DFT results

| compound | space group | system | observed | theory | remark | result |
|---|---|---|---|---|---|---|
| AlAsGa2P2 | I-4m2 | - | - | HSE06@PBE | - | theoretical band gap 2.1 eV |
| CoSe | P63/mmc | - | formation enthalpy -14.6 kcal/mol (298 K) | DFT-PBE | - | heat of formation -0.1 eV atom⁻¹ |
| La3Si2 | P4/mbm | at 4 GPa | - | r2SCAN+D4 | - | average DOS within approximately ±0.2 eV of the Fermi level 0.993 states/eV per atom |
| Cd6Se5Te | R3 | +2% [0001] uniaxial strain | - | bond-order (force field) | - | V/N 29 A^3/atom |
| CCe | Fm-3m | in the CeN lattice | - | DFT-PBEsol | without LO-TO splitting | highest phonon wavenumber at q = 0 (without LO–TO splitting) 217 cm⁻¹ |
| ordered InSe0.5S0.5 | P2/m | - | - | PBE+D3(BJ) | - | energy difference ΔE with respect to the P21/m ordered configuration -2.838 meV per atom |
| ZnTe | F-43m | - | volume 28.08 Å³/atom (diffraction) | SCAN | - | V/N 28 A^3/atom |
| Au2Na | Fd-3m | at 2.5 GPa | - | SCAN | - | average DOS within approximately ±0.2 eV of the Fermi level 0.215 states/eV per atom |
| TlInNP | R3m | at 3 GPa | - | DFT-PBE | - | DOS at EF 0.188 states/eV per atom |
| wurtzite AsIn | P6_3mc | (0001)-plane biaxial strain: -3% | - | GFN1-xTB (tight binding) | - | strain energy per atom 13.58 meV per atom; half-trace of the in-plane stress tensor (compression negative) -2.611 GPa |
| BrClLi6O2 | P4/mmm | (001)-plane biaxial strain: +2% | - | DFT-PBEsol | - | lowest ω_opt(Γ) (< 0 if imaginary) 104.5 cm⁻¹ |
| Cs4HfTiCl12 | R-3m | - | - | PET-OMat-S (machine-learned potential) | - | V/N 34 A^3/atom |
| Cd4SSe2Te | Pm | (001)-plane biaxial strain: +1% | - | PET-MAD-S 1.6 (machine-learned potential) | - | V/N 30 A^3/atom |
| B2 MnPd | Pm-3m | (001)-plane biaxial strain: +1% | unstrained MnPd (Pm-3m): volume 15.63 Å³/atom (diffraction) | SevenNet-l3i5 (machine-learned potential) | - | V/N 15 A^3/atom |
| CaSnSe2Te | - | sheet | - | rev-vdW-DF2 | - | heat of formation -0.6 eV atom⁻¹ |
| HfO8Si2Sn | Imm2 | - | - | DFT-PBEsol | - | average electron effective mass 0.33 m_0 |